W₂MoTe₆ (Cmcm) by HSE06 -> theoretical band gap 1.23 eV
LiNbO3-type LiOsO₃ (R3c) by r2SCAN+rVV10 -> theoretical least direct gap 0.87 eV
LiV₂O₅ (Pnma) by r2SCAN+U -> density 3.39 g/cm³, energy above competing phases 20 meV/atom
Mn₂Rh₄AlSn (P4/mmm) by r²SCAN -> volume 14.4 Å³/atom
Tm2TeO6 (R-3), no spin by r2SCAN+rVV10 -> formation energy -2.72 eV/atom
K₃₅F₃₉ (P2/m), spin-paired calculation by r2SCAN+rVV10 -> shear modulus 9.4 GPa, Young's modulus 24.6 GPa
LiNiCuGe (F-43m) by r²SCAN -> density 7.17 g/cm³, energy above competing phases 39 meV/atom, cohesive energy 3.73 eV/atom, states at Fermi level 0.39 per eV per atom
MgNiSi (Imma), spin-paired calculation by r²SCAN -> formation energy -0.40 eV/atom
Ra₂CaBr₆ (P2₁/c) by r2SCAN+rVV10 -> density 5.07 g/cm³, energy above competing phases 18 meV/atom, cohesive energy 4.03 eV/atom
KCa(OH)₃ (P1) by r²SCAN -> formation energy -1.76 eV/atom
NaPbTiRuO6 (Cm) by r2SCAN+rVV10 -> volume 11.5 Å³/atom
SrAuSi (P63/mmc) by r²SCAN -> size of the spin polarisation at Fermi level 41 %
AuAlSiTe₄ (C2) by r2SCAN+rVV10 -> volume 31.3 Å³/atom
Cs₂Ca₂BrCl₅ (I4/mmm) by r2SCAN+rVV10 -> formation energy -2.61 eV/atom
NaScCoH₅ (P4/nmm) by r²SCAN -> magnetic moment 0.00 μB/atom
KMn4AsSe3 (C2/m) by r2SCAN+rVV10 -> largest atomic moment 4.06 μB, magnetisation 0.00 T, lead of parallel spins over the best other order -427 meV per magnetic atom
PaF₅ (P4/nbm) by r2SCAN+rVV10 -> formation energy -4.00 eV/atom
alpha-Sr2CrO4 (I4/mmm), kelvin: 600 by PBEsol+DMFT on the frontier bands at 600 K, paramagnetic -> paramagnet's gap by DMFT on the frontier bands 1.3 eV, paramagnet's lasting local moment along one axis by DMFT on the frontier bands 2 μB, instantaneous local moment along one axis by DMFT on the frontier bands 1.99 μB [expt.: Sr2CrO4 (I4/mmm): band gap 0.3 eV (film, in-plane optical conductivity)]
CsPbLuF6 (I4mm) by PBE -> formation energy -3.17 eV/atom
orthorhombic HgO by r²SCAN -> electronic permittivity by r2SCAN 5.33
BaW₂O₇ (R-3m) by HSE06 -> formation energy -2.41 eV/atom
BaMg₂O₃ (Immm) by AFQMC on cohesion (against r2SCAN) -> correction by AFQMC to the cohesive energy -0.07 eV per atom
Pb₄MnTe₅ (R-3m) by r²SCAN -> theoretical band gap 0.74 eV
Fe₄O(BO₃)₃ (P3) by r2SCAN+U -> volume 11.7 Å³/atom